DFT results

## TlSbP₂S₆ (P2₁), In atom occupying a Tl lattice site, 1 in every 4 substituted
r2SCAN results
substitution energy: 0.49 eV

## ordered Sc₂S₀.₅Se₂.₅ (C2/m)
LDA results
density of states within about 0.4 eV of the Fermi level: 0.181 states/eV per atom

## AuPdZr₂ (P4/mmm), Cu atom occupying an Au lattice site, 1 in every 8 substituted
r2SCAN results
substitution energy: 0.97 eV

## Ag₅La₄Sr, (110)-oriented slab, ca. 8 Å thick, outermost silver exchanged for cadmium
HSE06 results
calculated band gap: 0.00 eV

## Ba4Ti3O10 (Fmm2)
DD-RSH-CAM results
calculated widest gap near the Fermi level: 5.048 eV
calculated gap between filled and empty levels: 5.048 eV

## Ca₂RaSb₂ (P3̄m1)
HSE06 results
calculated widest gap near the Fermi level: 1.869 eV
calculated gap between filled and empty levels: 1.869 eV

## Zr5Fe4Co (P4/mmm)
HSE06 results
calculated band gap: 0.00 eV

## NbMo3Se6Te2 (P1), Cl substituting for Se (site 1 of 6), 1 in 12
rVV10 results
remark: doubtful: it relaxed to a cell whose proportions differ from the given one's by over 8%
substitution energy: 0.24 eV

## Ti₆N₂O (P3̄1m), Bi atom occupying a Ti lattice site, 16.7% Bi-doped
PBEsol results
density of states within about 0.4 eV of the Fermi level: 0.529 states/eV per atom

## CuC4N2H4Cl2, neutral Cl vacancy in a sheet, 26-atom cell
PBEsol+SOC results
remark: doubtful
electron affinity: 3.98 eV

## Ru₆GeSi₅ (Pmmm), Mn atom occupying a Ru lattice site (14-fold site), 1 in every 12 substituted
HSE06 results
substitution energy: 2.43 eV

## TaMoO4 (Cmmm), (100) surface, 3.5 Å film
r2SCAN results
density of states within about 0.2 eV of the Fermi level: 0.688 states/eV per atom

## YbRhIn5 (P4/mmm)
r2SCAN results
lattice constant a: 4.617 Å
lattice constant c: 7.461 Å
experimental value: a = 4.604, c = 7.447 Å (single crystal, single-crystal X-ray diffraction)

## IrTi₄Zr(010) (C2/m), 9.0 Å thick film
SG4 results
density of states within about 0.2 eV of the Fermi level: 1.333 states/eV per atom

## PdCs₂H₄ (I4/mmm)
SevenNet-l3i5 (machine-learned potential) results
bulk modulus: 10 GPa

## ordered Ba₀.₅Sr₁.₅Zn₄AlSn₃ (Fmm2)
r²SCAN+SOC results
remark: doubtful
density of states within about 0.4 eV of the Fermi level: 0.210 states/eV per atom